{"formula": "CuInP2Se6", "case": "sheet, +2% uniaxial strain along a shortest lattice vector", "xc": "PBEsol", "average electron effective mass [mₑ]": 0.17}
{"formula": "CsRbO", "sg": "F-43m", "case": "-0.5% biaxial strain in the (001) plane", "xc": "PBE", "average electron effective mass [mₑ]": 0.34}
{"formula": "Al₃PAsSb", "sg": "P3m1", "xc": "PBE+D3", "remark": "doubtful", "average electron effective mass [mₑ]": 0.33}
{"formula": "Pb₄SSeTe₂", "sg": "Pmm2", "case": "(010) plane strained biaxially by +1.6%, remaining dimensions unchanged", "xc": "PBEsol", "remark": "doubtful: the gap is so narrow that the bands may be inverted", "average electron effective mass [mₑ]": 0.13}
{"formula": "ZnCdPb₄O₆", "sg": "Cm", "xc": "PBE", "average electron effective mass [mₑ]": 0.91}
{"formula": "PbZnSSe", "sg": "Pmm2", "xc": "r2SCAN", "remark": "doubtful", "average electron effective mass [mₑ]": 0.44}
{"formula": "AgNO₃ (silver(I) nitrate)", "sg": "R3m", "xc": "PBE", "average electron effective mass [mₑ]": 0.95}
{"formula": "Dion–Jacobson layered perovskite CsLaNb₂O₇", "xc": "PBE", "average electron effective mass [mₑ]": 0.52}
{"formula": "Si5Ge3", "sg": "P-43m", "case": "+2.4% biaxial strain in the (111) plane, other dimensions held", "xc": "GLLB-SC", "remark": "doubtful", "average electron effective mass [mₑ]": 0.33}
{"formula": "MgS", "sg": "P63mc", "case": "-1.5% biaxial strain in the (0001) plane", "xc": "r²SCAN+D4", "average electron effective mass [mₑ]": 0.28}
{"formula": "Mg₂CdIn₂SiO₈", "sg": "Cm", "case": "+0.8% isotropic strain within the (001) plane", "xc": "PBE", "average electron effective mass [mₑ]": 0.26}
{"formula": "La2FeGaO6", "sg": "R-3", "xc": "PBE", "remark": "not the ground state; doubtful", "average electron effective mass [mₑ]": 3.61}
{"formula": "Cu₂GaAlO₄", "sg": "P3̄m1", "case": "using the Cu₂InAlO₄ cell parameters", "xc": "WC", "average electron effective mass [mₑ]": 0.46}
{"formula": "Ba₂ZrTiO₆", "sg": "P4/mmm", "xc": "PBE", "average electron effective mass [mₑ]": 0.63}
{"formula": "InS (indium monosulfide)", "case": "freestanding sheet", "xc": "PBE", "average electron effective mass [mₑ]": 0.40}
{"formula": "fluorite-type strontium fluoride", "xc": "PBE", "average electron effective mass [mₑ]": 0.51}
{"formula": "Hf2TiS6", "sg": "C2/m", "case": "+2% biaxial strain in the (001) plane, other dimensions held", "xc": "LAK", "remark": "doubtful", "average electron effective mass [mₑ]": 1.02}
{"formula": "ScInAl2O6", "sg": "R3", "xc": "PBE", "average electron effective mass [mₑ]": 0.42}
{"formula": "GaAl2As2Sb", "sg": "P3m1", "xc": "r²SCAN+D4", "average electron effective mass [mₑ]": 0.08}
{"formula": "MoCrO₆", "sg": "Amm2", "case": "(001) plane strained biaxially by +1.5%, remaining dimensions unchanged", "xc": "r2SCAN", "average electron effective mass [mₑ]": 0.93}
{"formula": "K₄SnS₄", "sg": "P4̄3m", "case": "+1.5% isotropic strain within the (001) plane", "xc": "WC", "average electron effective mass [mₑ]": 0.41}
{"formula": "Ba₂AlTaO₆ (barium aluminum tantalate)", "sg": "P4/mmm", "case": "-1% isotropic strain within the (001) plane", "xc": "RPBE", "remark": "doubtful", "average electron effective mass [mₑ]": 0.42}
{"formula": "Cd2TeSe", "sg": "P-4m2", "case": "-2.4% biaxial strain in the (110) plane", "xc": "mBJ", "average electron effective mass [mₑ]": 0.15}
{"formula": "brannerite-type thorium titanate", "case": "ε = +3% along [001], all other strain components zero", "xc": "LAK", "remark": "doubtful", "average electron effective mass [mₑ]": 2.11}
{"formula": "AuBiAsBr", "sg": "R3m", "xc": "PBE+D3(BJ)", "average electron effective mass [mₑ]": 0.41}
{"formula": "cubic SrTiO3", "sg": "Pm-3m", "case": "-4.5% biaxial strain in the (111) plane, other dimensions held", "xc": "RPBE", "average electron effective mass [mₑ]": 0.52, "measured": "SrTiO3 (Pm-3m): electron mass = 1.5 mₑ (a cyclotron mass, at a low temperature, by quantum oscillations, on electron-doped single crystals)"}
{"formula": "BaPbHf2O6", "sg": "P4/mmm", "xc": "r²SCAN+rVV10", "average electron effective mass [mₑ]": 0.81}
{"formula": "In₅AlP₆", "sg": "P4̄m2", "xc": "WC", "average electron effective mass [mₑ]": 0.07}
{"formula": "Cd2AlIn3O8", "sg": "R-3m", "case": "+1.2% biaxial strain in the (0001) plane", "xc": "LDA", "average electron effective mass [mₑ]": 0.16}
{"formula": "YSc3InN5", "sg": "Cm", "case": "+3.6% uniaxial strain along [010]", "xc": "LDA", "average electron effective mass [mₑ]": 0.42}
{"formula": "Hf₂GeSiO₈", "sg": "I4̄", "case": "+1% isotropic strain within the (100) plane", "xc": "PBE", "remark": "doubtful", "average electron effective mass [mₑ]": 1.20}
{"formula": "Mg2Cd3ZnTe6", "sg": "C222", "xc": "r2SCAN", "average electron effective mass [mₑ]": 0.14}